Relaxed structures from a DFT study of Co on Al's site in Y3Al5O12 (Ia-3d)

They can include metastable forms and reference structures, such as a clean host or a free molecule. Learned potentials proposed many of the starting structures, and made any amorphous part.

A periodic cell (Al39CoO96Y24, charge +1, atomic moments summing to 1 μB), relaxed in r2SCAN:
160
Lattice="0 0 -12.0104 0 12.0104 0 12.0104 0 0" pbc="T T T"
Al 9.013 1.516 -11.986
Al 3.001 4.511 -12.009
O 11.411 10.234 -11.652
O 5.399 1.785 -11.64
O 6.616 4.216 -11.643
O 0.593 7.801 -11.643
O 7.808 0.366 -11.42
O 4.217 5.638 -11.405
O 10.224 6.367 -11.41
O 1.761 11.647 -11.427
O 9.637 2.634 -10.785
O 2.386 3.368 -10.803
O 8.401 8.638 -10.804
O 3.594 9.392 -10.799
Y 0.005 3.035 -10.5
Al 6.011 3.003 -10.509
Al 0.02 9.009 -10.499
Y 6.003 9.005 -10.509
O 11.647 0.588 -10.25
O 0.369 5.396 -10.224
O 6.374 6.611 -10.223
O 5.645 11.411 -10.225
O 3.364 1.205 -9.628
O 8.642 4.788 -9.613
O 2.628 7.228 -9.616
O 9.373 10.785 -9.634
O 7.229 2.394 -9.382
O 4.787 3.6 -9.382
O 10.798 8.414 -9.389
O 1.222 9.637 -9.38
Y 1.512 0.003 -8.977
Al 4.51 0.003 -9.012
Y 7.506 -0.001 -9.002
Al 3.003 3.002 -9.009
Al 9.011 3.006 -9.003
Al 1.501 6.01 -9.008
Y 4.501 6.006 -9.008
Al 7.506 6.003 -9.009
Y 10.508 6.008 -9.004
Al 3.006 9.01 -9.006
Al 9.004 9.002 -9.009
Al 10.495 11.986 -9.013
O 1.206 2.382 -8.645
O 10.805 3.609 -8.637
O 4.789 8.409 -8.642
O 7.221 9.611 -8.641
O 9.392 1.212 -8.416
O 2.627 4.786 -8.41
O 8.642 7.219 -8.407
O 3.37 10.806 -8.404
O 5.637 0.605 -7.794
O 6.374 5.398 -7.794
O 0.367 6.616 -7.795
O 11.644 11.421 -7.808
Al 0.003 2.999 -7.5
Y 6.006 3.002 -7.509
Y 0 9.001 -7.507
Al 6.006 9.008 -7.506
O 3.6 2.627 -7.225
O 8.409 3.368 -7.219
O 2.396 8.642 -7.223
O 9.617 9.382 -7.228
O 1.785 0.37 -6.614
O 10.224 5.636 -6.61
O 4.217 6.374 -6.613
O 7.795 11.643 -6.616
O 11.412 1.785 -6.366
O 0.606 4.216 -6.373
O 6.612 7.794 -6.374
O 5.398 10.223 -6.374
Al 0 0 -6.005
Al 6.005 0 -6.005
Al 3.003 1.501 -6.001
Y 9.005 1.501 -6.008
Y 3.003 4.501 -6.006
Al 9.011 4.504 -6.002
Al 0 6.005 -6.005
Al 6.005 6.005 -6.005
Al 3.001 7.506 -6.009
Y 9.008 7.509 -6.005
Y 3.005 10.509 -6.003
Al 9.007 10.509 -6.01
O 6.612 1.787 -5.636
O 5.398 4.216 -5.637
O 11.405 7.794 -5.637
O 0.599 10.225 -5.645
O 4.216 0.367 -5.395
O 7.794 5.636 -5.398
O 1.787 6.374 -5.401
O 10.225 11.64 -5.397
O 2.394 2.628 -4.783
O 9.615 3.368 -4.787
O 3.601 8.642 -4.792
O 8.41 9.383 -4.786
Y 0.001 3.009 -4.504
Al 6.005 3.002 -4.505
Y 6.005 9.008 -4.502
Al 12.008 9.011 -4.511
O 0.366 0.59 -4.203
O 11.644 5.394 -4.216
O 5.637 6.612 -4.217
O 6.374 11.405 -4.217
O 8.641 1.205 -3.607
O 3.368 4.791 -3.604
O 9.383 7.224 -3.601
O 2.619 10.799 -3.594
O 4.79 2.398 -3.37
O 7.222 3.601 -3.368
O 1.206 8.402 -3.373
O 10.805 9.628 -3.365
Al 1.516 0.024 -2.998
Y 4.505 0.001 -3.009
Al 3.007 3.008 -3.002
Al 9.005 3 -3.005
Y 1.502 6.003 -3.006
Al 4.504 6.008 -3.002
Y 7.509 6.004 -3.003
Al 10.51 6 -3.003
Al 3 9.004 -3.008
Al 9.008 9.008 -3.002
Al 7.501 12.007 -2.999
Y 10.499 12.007 -3.034
O 10.789 2.374 -2.631
O 1.213 3.596 -2.622
O 7.224 8.41 -2.629
O 4.782 9.617 -2.629
O 2.637 1.225 -2.378
O 9.383 4.782 -2.395
O 3.368 7.222 -2.398
O 8.647 10.805 -2.383
O 6.366 0.599 -1.786
O 5.636 5.399 -1.788
O 11.641 6.614 -1.786
O 0.364 11.422 -1.761
Y 6.008 3.005 -1.502
Al 11.991 3.001 -1.512
Al 6 9.007 -1.502
Y 12.005 8.974 -1.511
O 8.417 2.618 -1.212
O 3.609 3.373 -1.207
O 9.625 8.642 -1.208
O 2.374 9.376 -1.226
O 10.25 0.363 -0.584
O 1.787 5.643 -0.601
O 7.793 6.372 -0.606
O 4.204 11.645 -0.592
O 0.6 1.776 -0.359
O 11.417 4.209 -0.368
O 5.394 7.794 -0.367
O 6.612 10.225 -0.371
Co 0.001 -0.001 0
Al 6.006 0 0
Y 3.028 1.514 0.001
Y 9.003 4.504 0
Al 0 6.005 0
Al 6.005 6.005 0
Y 3.008 7.506 0
Al 9.009 7.499 -0.002
Al 2.999 10.495 -0.025
Y 8.982 10.496 -0.001

A periodic cell (Al39CoO96Y24, charge -2, atomic moments summing to 2 μB), relaxed in r2SCAN with forces of up to 0.16 eV/Å left:
160
Lattice="0 0 -12.0104 0 12.0104 0 12.0104 0 0" pbc="T T T"
Al 6.002 0 -12.007
Y 9.013 4.528 -12.007
Al 6.005 6.006 -12.008
Al 9.004 7.53 -12.002
Al 3.058 10.496 -11.994
O 5.4 1.793 -11.644
O 6.593 4.227 -11.631
O 0.665 7.75 -11.628
O 11.229 9.993 -11.564
O 4.216 5.633 -11.412
O 10.226 6.405 -11.392
O 7.75 0.382 -11.345
O 1.945 11.611 -11.272
O 9.557 2.644 -10.801
O 2.437 3.381 -10.775
O 8.397 8.639 -10.771
O 3.642 9.33 -10.793
Y 12.002 2.938 -10.538
Al 5.989 3.006 -10.508
Al 12.001 8.91 -10.474
Y 6.018 9.007 -10.511
O 0.366 5.4 -10.217
O 6.368 6.61 -10.218
O 5.607 11.39 -10.222
O 11.611 0.739 -10.064
O 3.38 1.235 -9.573
O 8.631 4.799 -9.611
O 2.641 7.202 -9.601
O 9.372 10.8 -9.56
O 7.202 2.409 -9.369
O 4.795 3.624 -9.366
O 1.209 9.557 -9.366
O 10.795 8.344 -9.308
Y 1.473 12.002 -9.073
Al 10.496 0.016 -8.953
Al 3.005 3.005 -9.005
Al 8.996 3.002 -9.006
Al 1.502 5.99 -9.004
Y 4.503 5.998 -9.003
Al 7.501 6.009 -9.004
Y 10.509 5.992 -8.995
Al 3.004 8.996 -9.008
Al 9.009 9.008 -8.998
Al 4.484 12.004 -9.003
Y 7.494 12.002 -9.013
O 1.235 2.437 -8.63
O 10.773 3.609 -8.637
O 4.792 8.389 -8.629
O 7.213 9.611 -8.629
O 9.329 1.218 -8.368
O 2.644 4.795 -8.386
O 8.625 7.217 -8.386
O 3.372 10.774 -8.401
O 5.633 0.597 -7.794
O 6.373 5.404 -7.79
O 0.379 6.593 -7.783
O 11.635 11.361 -7.765
Y 5.998 3.007 -7.506
Al 12.004 3.006 -7.525
Y 0.003 9.013 -7.482
Al 6.001 9.004 -7.503
O 3.624 2.644 -7.215
O 8.389 3.381 -7.217
O 2.399 8.631 -7.211
O 9.605 9.37 -7.203
O 1.792 0.366 -6.61
O 10.221 5.638 -6.606
O 4.22 6.374 -6.606
O 7.787 11.635 -6.594
O 11.39 1.787 -6.403
O 0.598 4.217 -6.378
O 6.603 7.789 -6.374
O 5.403 10.221 -6.372
Al 0 0.002 -6.008
Al 6.006 0.002 -6.005
Al 3.006 1.502 -6.021
Y 9.007 1.499 -5.991
Y 3.007 4.503 -6.012
Al 9.004 4.507 -6.009
Al 0.002 6.005 -6.004
Al 6.004 6.005 -6.006
Al 3.006 7.502 -6.001
Y 9.007 7.506 -6.005
Y 3.014 10.51 -6.019
Al 9.006 10.509 -5.991
O 6.61 1.791 -5.641
O 5.404 4.22 -5.636
O 11.417 7.792 -5.629
O 0.618 10.226 -5.605
O 4.227 0.379 -5.417
O 7.789 5.636 -5.407
O 1.791 6.369 -5.401
O 10.222 11.641 -5.403
O 2.409 2.641 -4.808
O 9.612 3.381 -4.797
O 3.624 8.625 -4.793
O 8.379 9.361 -4.804
Al 6.009 3.006 -4.508
Y 12.002 2.997 -4.516
Al 0.008 9.004 -4.48
Y 6.005 9.007 -4.505
O 0.382 0.665 -4.259
O 11.636 5.416 -4.223
O 5.637 6.603 -4.221
O 6.38 11.418 -4.218
O 2.702 10.795 -3.667
O 8.64 1.239 -3.612
O 3.381 4.793 -3.621
O 9.361 7.207 -3.631
O 4.799 2.399 -3.379
O 7.217 3.623 -3.386
O 1.239 8.397 -3.371
O 10.765 9.559 -3.387
Al 1.536 12.001 -3.1
Y 4.528 0.003 -2.997
Al 7.531 0.008 -3.006
Al 3.002 3.004 -3.014
Al 9.008 3.012 -3.001
Y 1.499 6.019 -3.004
Al 4.507 6.001 -3.007
Y 7.506 6.005 -3.004
Al 10.508 6.019 -3.004
Al 3.012 9.009 -3.002
Al 8.999 9 -3.011
Y 10.545 11.997 -2.929
O 1.218 3.642 -2.68
O 10.8 2.451 -2.638
O 7.206 8.379 -2.649
O 4.808 9.606 -2.64
O 2.645 1.209 -2.452
O 8.623 10.765 -2.45
O 9.37 4.808 -2.405
O 3.381 7.213 -2.399
O 0.447 11.228 -2.017
O 6.405 0.618 -1.784
O 5.639 5.403 -1.789
O 11.641 6.608 -1.788
Y 5.992 3.015 -1.5
Al 0.016 3.058 -1.514
Al 6.019 9.006 -1.502
Y 11.997 9.08 -1.465
O 8.343 2.702 -1.215
O 3.609 3.373 -1.237
O 9.559 8.623 -1.245
O 2.451 9.372 -1.21
O 9.992 0.446 -0.781
O 1.787 5.607 -0.62
O 7.792 6.38 -0.593
O 4.246 11.635 -0.649
O 0.738 1.946 -0.399
O 11.361 4.246 -0.376
O 5.416 7.787 -0.375
O 6.607 10.222 -0.369
Co 11.915 11.916 -0.095
Y 2.937 1.472 -0.008
Al 8.909 1.536 -0.009
Al 3.006 4.485 -0.006
Al 0.002 6.002 0
Y 2.997 7.494 -0.008
Y 9.08 10.544 -0.013

A periodic cell (Al19CoO48Y12, charge +2, net moment 2 μB), relaxed in HSE06:
80
Lattice="6.0052 6.0052 -6.0052 6.0052 6.0052 6.0052 6.0052 -6.0052 -6.0052" pbc="T T T"
O 11.657 0.554 -10.277
Al 10.485 -0.035 -9.008
O 13.214 2.384 -8.646
O 9.39 1.21 -8.426
Al 12.006 2.993 -7.498
O 8.377 3.361 -7.232
O 7.797 -0.346 -6.613
O 6.562 -4.267 -6.36
O 11.406 1.789 -6.354
O 12.618 4.213 -6.372
Al 8.999 -1.492 -6.012
Al 6.007 0 -6.007
Y 9.014 1.501 -6.012
Al 9.011 4.481 -6.041
Y 14.943 4.475 -6.014
O 6.589 1.81 -5.644
O 7.742 5.652 -5.452
O 10.219 -0.365 -5.401
O 13.821 6.368 -5.425
O 8.392 -2.637 -4.803
O 14.4 2.626 -4.797
O 9.593 3.383 -4.799
Y 6.013 -2.929 -4.477
Al 6.041 3.002 -4.482
Y 12.006 3.009 -4.507
O 6.372 -0.605 -4.215
O 12.375 0.582 -4.197
O 11.666 5.4 -4.217
O 8.633 1.21 -3.619
O 15.371 4.78 -3.636
O 9.374 7.209 -3.623
O 4.799 2.419 -3.384
O 7.232 3.635 -3.361
O 13.222 8.394 -3.381
Y 10.48 -0.006 -3.077
Al 3.004 -3.002 -3.004
Y 4.505 0.005 -3.01
Al 7.498 0.006 -2.994
Al 3.004 3.003 -3.004
Al 9.009 3.003 -3.004
Al 10.52 6 -3.014
Y 13.513 6 -2.999
Y 7.539 6.012 -2.933
O 4.797 -2.388 -2.628
O 10.787 2.371 -2.647
O 13.22 3.587 -2.624
O 8.645 -1.203 -2.386
O 2.647 1.226 -2.372
O 9.386 4.796 -2.39
O 6.353 0.606 -1.791
O 5.644 5.423 -1.812
O 11.646 6.611 -1.794
Y 6.012 2.997 -1.502
Al 11.977 3.004 -1.527
Y 12.004 8.935 -1.533
O 8.425 2.622 -1.21
O 3.618 3.38 -1.212
O 9.626 8.643 -1.206
O 4.197 -0.362 -0.584
O 10.276 0.354 -0.556
O 7.799 6.37 -0.608
O 11.43 4.196 -0.364
Co 0.001 0 -0.002
Al 6.007 0 -0.002
Y 3.076 1.531 0.005
Al 9.007 1.525 0.033
Y 9.005 4.504 0.003
Al 6.006 6.005 -0.002
Al 9.019 7.497 0.003
O 6.613 4.216 0.345
O 5.401 1.793 0.364
O 11.457 10.273 0.351
O 10.222 6.352 0.605
O 9.642 2.644 1.224
Al 6.012 3.013 1.49
O 8.629 4.796 2.417
O 4.804 3.622 2.637
Al 3.004 3.003 3.001
Al 7.533 6.04 3
O 6.361 5.452 4.269

A periodic cell (Al19CoO48Y12), relaxed in HSE06:
80
Lattice="6.0052 6.0052 -6.0052 6.0052 6.0052 6.0052 6.0052 -6.0052 -6.0052" pbc="T T T"
O 11.648 0.617 -10.219
Al 10.508 -0.005 -9.013
O 13.223 2.399 -8.645
O 9.376 1.21 -8.409
Al 12.012 3.003 -7.508
O 8.405 3.364 -7.22
O 7.798 -0.364 -6.611
O 6.624 -4.212 -6.372
O 11.409 1.792 -6.371
O 12.614 4.214 -6.371
Al 9.01 -1.501 -6.006
Al 6.006 0 -6.007
Y 9.008 1.5 -6.006
Al 9.005 4.5 -6.012
Y 15.022 4.505 -6.006
O 6.608 1.796 -5.641
O 10.222 -0.364 -5.404
O 7.799 5.641 -5.39
O 13.807 6.371 -5.406
O 8.406 -2.637 -4.796
O 14.411 2.637 -4.795
O 9.61 3.369 -4.797
Y 6.005 -3.01 -4.507
Al 6.012 3.007 -4.502
Y 12.013 3.004 -4.505
O 6.372 -0.602 -4.217
O 12.377 0.602 -4.211
O 11.647 5.402 -4.216
O 8.644 1.211 -3.609
O 15.377 4.792 -3.608
O 9.374 7.216 -3.608
O 4.797 2.402 -3.371
O 7.22 3.607 -3.366
O 13.223 8.404 -3.371
Al 3.004 -3.003 -3.005
Y 4.507 -0.001 -3.005
Al 7.508 -0.001 -3.005
Y 10.511 0.002 -2.997
Al 3.004 3.003 -3.004
Al 9.009 3.003 -3.004
Y 7.508 6.003 -3.011
Al 10.511 6.006 -3.004
Y 13.51 6.006 -3.004
O 4.795 -2.399 -2.638
O 10.798 2.398 -2.642
O 13.222 3.604 -2.637
O 8.644 -1.211 -2.401
O 2.641 1.214 -2.4
O 9.376 4.793 -2.401
O 6.371 0.603 -1.793
O 5.642 5.404 -1.797
O 11.646 6.608 -1.792
Y 6.006 3.002 -1.501
Al 12.006 2.999 -1.506
Y 12.014 9.015 -1.503
O 8.409 2.636 -1.211
O 3.608 3.37 -1.214
O 9.612 8.643 -1.213
O 4.211 -0.366 -0.603
O 10.22 0.364 -0.618
O 7.797 6.371 -0.604
O 11.41 4.21 -0.368
Co 0.002 0.001 -0.002
Al 6.006 0 -0.002
Y 2.997 1.5 -0.003
Al 9.014 1.504 0.003
Y 9.008 4.507 -0.004
Al 6.007 6.006 -0.001
Al 9.009 7.507 -0.002
O 5.404 1.79 0.362
O 6.609 4.214 0.363
O 11.396 10.219 0.363
O 10.22 6.37 0.602
O 9.613 2.641 1.211
Al 6.006 3.002 1.499
O 8.642 4.795 2.4
O 4.796 3.606 2.636
Al 3.004 3.003 3.001
Al 7.511 6.01 3.005
O 6.37 5.388 4.211

A periodic cell (Al19CoO48Y12, charge -1, net moment 3 μB), relaxed in HSE06:
80
Lattice="6.0052 6.0052 -6.0052 6.0052 6.0052 6.0052 6.0052 -6.0052 -6.0052" pbc="T T T"
O 11.637 0.711 -10.091
Al 10.506 0.015 -8.964
O 13.236 2.418 -8.64
O 9.346 1.211 -8.375
Al 12.014 3.004 -7.518
O 8.426 3.378 -7.209
O 7.791 -0.388 -6.609
O 6.724 -4.078 -6.382
O 11.411 1.785 -6.394
O 12.607 4.211 -6.371
Al 9.01 -1.511 -6.005
Al 6.006 0 -6.007
Y 8.999 1.493 -6.006
Al 9.054 4.498 -5.993
Y 15.036 4.512 -6.017
O 6.642 1.769 -5.642
O 10.218 -0.364 -5.409
O 13.782 6.371 -5.374
O 7.925 5.629 -5.298
O 8.426 -2.631 -4.782
O 14.415 2.641 -4.792
O 9.643 3.338 -4.797
Y 6.016 -3.024 -4.515
Al 5.991 2.956 -4.5
Y 12.013 2.993 -4.512
O 6.371 -0.596 -4.213
O 12.377 0.633 -4.238
O 11.626 5.405 -4.222
O 8.648 1.215 -3.604
O 15.392 4.803 -3.587
O 9.379 7.229 -3.59
O 7.207 3.586 -3.38
O 13.227 8.409 -3.366
O 4.796 2.367 -3.34
Al 3.004 -3.002 -3.004
Y 4.51 -0.001 -2.994
Al 7.517 -0.002 -3.005
Y 10.517 -0.01 -2.987
Al 3.004 3.003 -3.004
Al 9.009 3.003 -3.004
Y 7.503 6.015 -3.022
Al 10.501 6.008 -3.004
Y 13.507 6.007 -3.014
O 13.223 3.639 -2.669
O 4.792 -2.403 -2.643
O 10.811 2.419 -2.628
O 8.639 -1.223 -2.419
O 2.627 1.202 -2.421
O 9.371 4.79 -2.405
O 6.393 0.601 -1.787
O 5.642 5.373 -1.771
O 11.647 6.601 -1.796
Y 6.005 3.013 -1.496
Al 12.027 3.05 -1.508
Y 12.002 9.03 -1.495
O 8.375 2.667 -1.212
O 3.604 3.365 -1.217
O 9.593 8.637 -1.227
O 10.094 0.376 -0.71
O 4.236 -0.365 -0.635
O 7.801 6.37 -0.599
O 11.376 4.237 -0.367
Co 0.001 0 -0.002
Al 6.007 0 -0.002
Y 2.982 1.494 0.008
Al 8.965 1.508 -0.016
Y 9.02 4.512 -0.003
Al 6.007 6.006 -0.002
Al 9.008 7.517 -0.004
O 5.411 1.794 0.362
O 6.608 4.221 0.386
O 11.295 10.084 0.373
O 10.227 6.393 0.601
O 9.593 2.627 1.2
Al 6.004 3.001 1.509
O 8.672 4.795 2.366
O 4.782 3.587 2.631
Al 3.004 3.003 3.001
Al 7.513 5.991 2.956
O 6.381 5.294 4.083

A periodic cell (Al19CoO48Y12, charge -2, net moment 2 μB), relaxed in HSE06:
80
Lattice="6.0052 6.0052 -6.0052 6.0052 6.0052 6.0052 6.0052 -6.0052 -6.0052" pbc="T T T"
O 11.615 0.775 -10.01
Al 10.499 0.017 -8.938
O 13.242 2.43 -8.644
O 9.327 1.206 -8.356
Al 12.018 3.004 -7.53
O 8.443 3.38 -7.207
O 7.786 -0.405 -6.607
O 6.781 -4.002 -6.404
O 11.412 1.78 -6.412
O 12.6 4.21 -6.374
Al 9.011 -1.523 -6.001
Al 6.006 0 -6.007
Y 8.998 1.484 -6.002
Al 9.082 4.492 -5.99
Y 15.081 4.529 -6.008
O 6.663 1.76 -5.643
O 10.216 -0.367 -5.419
O 13.771 6.371 -5.35
O 8.01 5.609 -5.233
O 8.437 -2.637 -4.777
O 14.416 2.645 -4.788
O 9.663 3.32 -4.801
Y 6.008 -3.07 -4.529
Al 5.989 2.932 -4.495
Y 12.017 2.99 -4.524
O 6.374 -0.587 -4.213
O 12.377 0.657 -4.247
O 11.607 5.406 -4.227
O 8.652 1.219 -3.603
O 15.392 4.804 -3.57
O 9.374 7.236 -3.577
O 7.207 3.569 -3.382
O 13.23 8.41 -3.362
O 4.801 2.349 -3.322
Y 7.482 6.007 -3.072
Al 3.004 -3.002 -3.004
Y 4.522 -0.006 -2.993
Al 7.529 -0.006 -3.006
Al 3.004 3.003 -3.004
Al 9.009 3.003 -3.004
Al 10.488 6.011 -3.003
Y 13.498 6.011 -3.016
Y 10.536 -0.001 -2.937
O 13.217 3.657 -2.688
O 4.788 -2.404 -2.646
O 10.812 2.437 -2.627
O 8.644 -1.229 -2.431
O 2.626 1.201 -2.439
O 9.366 4.787 -2.406
O 6.411 0.6 -1.782
O 5.641 5.348 -1.762
O 11.644 6.592 -1.797
Y 6.001 3.015 -1.487
Al 12.029 3.075 -1.515
Y 12.011 9.076 -1.479
O 8.356 2.685 -1.208
O 3.602 3.36 -1.221
O 9.582 8.642 -1.232
O 10.011 0.396 -0.774
O 4.247 -0.365 -0.659
O 7.801 6.372 -0.59
O 11.354 4.246 -0.367
Co 0.005 0.004 0.002
Al 6.006 0 -0.002
Y 2.937 1.477 0
Al 8.938 1.513 -0.019
Y 9.02 4.521 -0.007
Al 6.006 6.005 -0.002
Al 9.007 7.528 -0.008
O 5.418 1.795 0.365
O 6.606 4.225 0.402
O 11.239 10.01 0.394
O 10.231 6.409 0.598
O 9.575 2.626 1.198
Al 6 3.001 1.521
O 8.691 4.8 2.348
O 4.777 3.576 2.636
Al 7.519 5.988 2.931
Al 3.004 3.003 3.001
O 6.402 5.233 4.004

A periodic cell (Al19CoO48Y12, charge +4), relaxed in HSE06 with forces of up to 0.13 eV/Å left:
80
Lattice="6.0052 6.0052 -6.0052 6.0052 6.0052 6.0052 6.0052 -6.0052 -6.0052" pbc="T T T"
O 11.545 -0.249 -10.431
Al 10.385 -0.185 -8.856
O 13.165 2.309 -8.7
O 9.427 1.196 -8.437
Al 12.002 2.963 -7.512
O 8.387 3.37 -7.265
O 7.779 -0.298 -6.606
O 11.4 1.782 -6.352
O 12.611 4.201 -6.391
O 6.513 -4.235 -6.344
Al 9.023 4.496 -6.067
Al 8.973 -1.468 -6.012
Y 9.033 1.524 -6.009
Y 14.841 4.476 -6.024
O 6.54 1.917 -5.672
O 7.758 5.704 -5.544
O 10.215 -0.359 -5.413
O 13.832 6.382 -5.433
O 5.405 4.561 -5.209
O 8.377 -2.615 -4.797
O 14.379 2.615 -4.793
O 9.585 3.403 -4.808
Y 6.057 -2.741 -4.462
Y 11.992 3.013 -4.511
Al 6.076 2.943 -4.372
O 6.371 -0.529 -4.223
O 12.367 0.581 -4.201
O 11.669 5.402 -4.229
O 8.623 1.22 -3.635
O 15.271 4.736 -3.591
O 9.373 7.218 -3.611
O 13.243 8.39 -3.405
O 4.787 2.417 -3.337
O 7.259 3.626 -3.312
Y 10.451 -0.018 -3.118
Al 3.049 -3.011 -3.027
Y 4.503 0.031 -2.982
Al 7.502 0.029 -2.981
Al 9.022 3 -2.995
Al 14.964 2.984 -2.982
Al 10.526 6.006 -3.03
Y 13.489 6.015 -3.022
Y 7.583 5.968 -2.898
O 10.773 2.357 -2.651
O 4.816 -2.351 -2.627
O 13.186 3.577 -2.61
O 8.613 -1.222 -2.401
O 2.616 1.219 -2.353
O 9.409 4.799 -2.388
O 6.363 0.625 -1.781
O 5.671 5.413 -1.794
O 11.643 6.643 -1.811
Y 12.039 8.885 -1.609
Y 6.037 2.988 -1.453
Al 11.922 3.053 -1.537
O 8.45 2.63 -1.192
O 3.603 3.404 -1.205
O 9.667 8.695 -1.18
O 4.214 -0.347 -0.598
O 10.302 0.337 -0.629
O 7.814 6.38 -0.613
O 11.421 4.247 -0.371
Co 12.083 0.088 -0.214
Al 6.007 0.006 -0.005
Al 9.049 1.516 0.024
Y 3.114 1.555 0.027
Y 9.018 4.513 0.014
Al 6.016 6.009 0.002
Al 11.992 6.057 -0.02
Al 9.033 7.514 0.002
O 5.4 1.794 0.378
O 6.628 4.23 0.356
O 10.232 6.379 0.606
O 9.74 2.601 1.226
Al 6.022 3.023 1.48
O 8.66 4.785 2.376
O 4.811 3.625 2.63
Al 7.567 6.032 2.927
Al 3.009 2.999 2.997
O 6.395 5.421 4.218

A periodic cell (Al19CoO48Y12, charge +4, net moment 4 μB), relaxed in HSE06 with forces of up to 0.12 eV/Å left:
80
Lattice="6.0052 6.0052 -6.0052 6.0052 6.0052 6.0052 6.0052 -6.0052 -6.0052" pbc="T T T"
O 11.658 0.562 -10.276
Al 10.488 -0.042 -9.022
O 13.215 2.396 -8.635
O 9.38 1.195 -8.439
Al 11.994 3.001 -7.505
O 8.418 3.357 -7.199
O 7.811 -0.342 -6.603
O 6.542 -4.277 -6.375
O 11.383 1.795 -6.354
O 12.606 4.231 -6.381
Y 9.028 1.47 -6.059
Al 9.043 4.564 -6.116
Al 9.006 -1.496 -5.998
Al 6.007 0 -6.007
Y 14.947 4.456 -6.025
O 6.579 1.801 -5.666
O 7.764 5.671 -5.474
O 10.237 -0.379 -5.405
O 13.761 6.313 -5.32
O 8.383 -2.641 -4.799
O 14.4 2.622 -4.799
O 9.717 3.599 -4.761
Y 6.022 -2.943 -4.475
Y 12.093 2.917 -4.505
Al 6.05 2.985 -4.486
O 6.369 -0.57 -4.189
O 12.388 0.587 -4.2
O 11.458 5.273 -4.249
O 8.689 1.264 -3.719
O 15.38 4.766 -3.636
O 9.354 7.18 -3.593
O 4.802 2.399 -3.384
O 7.25 3.617 -3.37
O 13.232 8.402 -3.362
Y 4.479 0.018 -3.052
Al 7.571 0.042 -3.071
Y 10.512 -0.022 -3.079
Al 3.004 -3.001 -3.003
Al 9.012 3.004 -3.011
Y 13.543 5.989 -2.954
Y 7.505 6.027 -2.929
Al 10.443 5.965 -2.933
O 4.788 -2.397 -2.647
O 10.769 2.387 -2.638
O 13.214 3.609 -2.626
O 8.662 -1.175 -2.413
O 2.639 1.241 -2.372
O 9.329 4.74 -2.288
O 6.552 0.734 -1.763
O 5.631 5.418 -1.808
O 11.651 6.575 -1.823
Al 11.969 3.02 -1.523
Y 5.922 3.087 -1.504
Y 11.998 8.95 -1.534
O 8.306 2.401 -1.249
O 3.617 3.383 -1.21
O 9.636 8.647 -1.209
O 4.255 -0.308 -0.688
O 7.783 6.385 -0.603
O 10.255 0.332 -0.533
O 11.44 4.205 -0.344
Co 0.002 -0.001 -0.002
Al 6.007 0.003 -0.009
Y 3.069 1.548 0.016
Al 6.007 6.005 -0.002
Al 9.013 7.503 -0.01
Al 8.978 1.437 0.113
Y 8.993 4.539 0.054
O 6.637 4.209 0.345
O 5.411 1.776 0.373
O 11.477 10.283 0.366
O 10.209 6.349 0.594
O 9.599 2.649 1.189
Al 6.024 3.004 1.496
O 8.64 4.811 2.429
O 4.804 3.611 2.627
Al 3.004 3.003 3.001
Al 7.533 6.047 3.013
Al 9.008 9.008 3
O 6.361 5.444 4.268

A periodic cell (Al19CoO48Y12, charge +4), relaxed in DD-RSH-CAM with forces of up to 0.17 eV/Å left:
80
Lattice="6.0052 6.0052 -6.0052 6.0052 6.0052 6.0052 6.0052 -6.0052 -6.0052" pbc="T T T"
O 11.528 -0.324 -10.342
Al 10.357 -0.225 -8.88
O 13.168 2.328 -8.688
O 9.436 1.186 -8.492
Al 11.994 2.985 -7.539
O 8.466 3.346 -7.259
O 7.787 -0.289 -6.605
O 11.417 1.801 -6.379
O 12.591 4.23 -6.412
O 6.545 -4.192 -6.223
Y 9.083 1.5 -6.059
Al 9.05 4.518 -6.084
Y 14.831 4.499 -6.075
Al 8.963 -1.466 -6.001
Al 12.027 0.022 -6.002
O 6.523 1.941 -5.669
O 13.843 6.469 -5.499
O 10.241 -0.396 -5.442
O 7.828 5.625 -5.449
O 5.43 4.493 -5.119
O 8.402 -2.589 -4.775
O 14.343 2.637 -4.838
O 9.638 3.389 -4.829
Y 12.032 3.066 -4.593
Y 6.118 -2.702 -4.452
Al 6.026 2.915 -4.347
O 11.674 5.451 -4.256
O 6.37 -0.457 -4.22
O 12.317 0.614 -4.2
O 8.687 1.254 -3.651
O 9.351 7.23 -3.584
O 15.178 4.72 -3.545
O 4.706 2.42 -3.354
O 13.25 8.409 -3.387
Al 8.923 3.078 -3.208
O 7.192 3.512 -3.19
Y 10.488 -0.154 -3.069
Al 3.057 -2.992 -3.035
Y 4.481 0.045 -2.966
Al 7.514 0.095 -3.001
Al 14.878 2.947 -3.019
Al 10.515 6.027 -3.048
Y 13.466 6.076 -3.03
Y 7.543 5.993 -2.924
O 4.822 -2.353 -2.658
O 13.049 3.461 -2.657
O 9.362 4.793 -2.501
O 8.577 -1.21 -2.444
O 2.59 1.204 -2.403
O 10.526 2.365 -2.189
O 6.394 0.718 -1.794
O 5.621 5.412 -1.768
O 11.63 6.646 -1.821
Y 12.084 8.98 -1.601
O 9.31 2.497 -1.419
Al 12.021 3.038 -1.356
Y 5.728 3.058 -1.44
O 3.49 3.388 -1.218
O 9.636 8.716 -1.195
O 4.231 -0.321 -0.629
O 10.294 0.186 -0.591
O 7.811 6.369 -0.611
O 11.439 4.308 -0.338
Al 5.995 0.072 -0.039
Y 2.981 1.51 0.049
Y 9.083 4.567 0.043
Al 11.992 6.104 -0.022
Al 9.011 7.534 -0.024
Al 9.251 1.397 0.087
O 6.704 4.158 0.298
O 5.359 1.823 0.371
O 10.211 6.407 0.576
O 9.695 2.634 1.204
Al 6.051 3.004 1.468
O 8.659 4.804 2.363
O 4.823 3.592 2.609
Al 3.013 2.993 2.991
Al 7.505 6.006 2.957
O 6.391 5.355 4.175
Co 6.093 5.997 5.889
